Simulation summary

In the lab, SrPbO3 (Pnma) shows a volume of 14.54 Å³/atom (diffraction). monoclinic strontium metaplumbate (space group C2/m, #12) was studied in r2SCAN meta-GGA, where its atomic volume equals 16.5 Å3/atom.
Within vdW-DF-cx, rhombohedral Ba2PtSe (space group R-3m, #166) is found to have a calculated band gap of 1.50 eV.
Within PET-OMAD-S (machine-learned potential), monoclinic CaMgSi2Ge (space group Pm, #6) is found to have a shear sound speed (polycrystalline) of 2.377 km s⁻¹ and a Debye temperature derived from elastic moduli of 280.4 K.
As measured, unstrained Ta2C (hexagonal L'3 type, P63/mmc) has a band gap of 0 eV (a metal, no gap). Ta2C (space group R-3m) (on the lattice of Hf2C) was studied in HSE06 hybrid DFT, where its calculated band gap equals 0.00 eV.